Simulation summary

[optB88-vdW] trigonal ZrGeCl6 (P-31m, trigonal): mean electron effective mass = 2.15 m_e
[PET-OMat-S (machine-learned potential)] D022 Al3Nb, +1.5% shear strain between [110] and [001]: energy relative to the unstrained cell = 1.122 meV/atom, shear stress = 1.481 GPa
[GGA-PBEsol] hexagonal Zn5Ce (P6/mmm, hexagonal): largest spin moment on one atom = 0.462 μB
[PET-MAD-S 1.6 (machine-learned potential)] tetragonal W4BS (I-4m2, tetragonal) (remark: without LO-TO splitting): highest zone-center phonon frequency = 624 cm-1
[r2SCAN meta-GGA] GaN (Fm-3m), on the lattice of AlN: shear modulus (Hill average) = 254.1 GPa, Young's modulus (Hill average) = 638.9 GPa, elastic constant C11 = 735.1 GPa, elastic constant C12 = 290.3 GPa, elastic constant C44 = 277.8 GPa; vs measured: unstrained GaN (P63mc): Young's modulus = 295 GPa (nanoindentation); unstrained GaN (wurtzite, P63mc): shear modulus = 121 GPa (single crystal, indentation)
[r²SCAN+rVV10] hexagonal YN (P63/mmc, hexagonal), started as P63/mmc: bulk modulus = 140 GPa
[r²SCAN+D4] trigonal Ga3InTe2Se2 (P3m1, trigonal): calculated smallest direct gap = 0.722 eV
[PBE+U] trigonal ZnHgCdS3 (P3m1, trigonal), -1.2% biaxial strain in the (0001) plane: calculated band gap = 0.53 eV
[GGA-PBE] Sn3PbO4, two-dimensional structure (remark: doubtful): ionization energy = 4.65 eV
[r2SCAN meta-GGA] tetragonal NbZrCN (P4/mmm, tetragonal), -1% uniaxial strain along [001]: density of states within about 0.2 eV of the Fermi level = 0.355 states/eV per atom, mean Fermi velocity = 8.068 10⁵ m/s, energy relative to the unstrained cell = 2.549 meV/atom, uniaxial stress, positive in tension = -6.741 GPa
[PET-OMat-S (machine-learned potential)] orthorhombic HfAl2CaO6 (Imm2, orthorhombic), at 6 GPa: volume = 9.9 Å³/atom
[GGA-PBE] rutile TiO2 (P42/mnm, tetragonal), +0.75% biaxial strain in the (001) plane: strain normal to the (001) plane = -0.444 %
[GGA-PBEsol] NbWO5 (I4mm), at 1.5 GPa: density of states within about 0.2 eV of the Fermi level = 0.268 states/eV per atom
[MACE-MPA-0 (machine-learned potential)] monoclinic CrTi3Zr3N7 (Cm, monoclinic): lowest optical phonon at the zone centre (negative if imaginary) = 121.1 cm⁻¹
[GGA-PBEsol] rock-salt ZrN (Fm-3m, cubic), +0.8% biaxial strain in the (001) plane: calculated band gap = 0.00 eV; vs measured: unstrained ZrN (Fm-3m): band gap = 0 eV (a metal, no gap)
[SevenNet-0 (machine-learned potential)] tetragonal Zr2CaSrO6 (P4/mmm, tetragonal) (remark: without LO-TO splitting): highest zone-center phonon frequency = 793 cm-1
[PBEsol+D3] cubic BiBa2SbO6, +1.2% biaxial strain in the (001) plane: hole mass (harmonic mean over directions) = 0.679 m_e, energy relative to the unstrained cell = 4.302 meV/atom, mean in-plane stress, positive in tension = 3.486 GPa
[GGA-PBE] half-Heusler MgAuSn (F-43m), at 3 GPa: lowest optical phonon at the zone centre (negative if imaginary) = 135.6 cm⁻¹
[GGA-PBEsol] orthorhombic TaTiGe2 (Pmm2, orthorhombic), on the lattice of TiTaSi2: density of states within about 0.2 eV of the Fermi level = 0.521 states/eV per atom, mean Fermi velocity = 5.351 10⁵ m/s
[PET-MAD-S 1.6 (machine-learned potential)] orthorhombic CdSrNa2Sb2 (Pmc21, orthorhombic): volume = 29.4 Å³/atom
[MACE-MPA-0 (machine-learned potential)] monoclinic ZnMgO2 (Cm, monoclinic), Cm order with 44% unlike pairs: energy relative to the Cm order with 56% unlike pairs = 3.371 meV/atom
[GGA-PBEsol] orthorhombic Fe2Mn (Cmme, orthorhombic), +2.4% biaxial strain in the (100) plane: calculated band gap = 0.00 eV
[rev-vdW-DF2] Si4C3Ge (R3m): volume = 13.5 Å³/atom
[PW91] trigonal V6PN2 (P312, trigonal): volume = 11.9 Å³/atom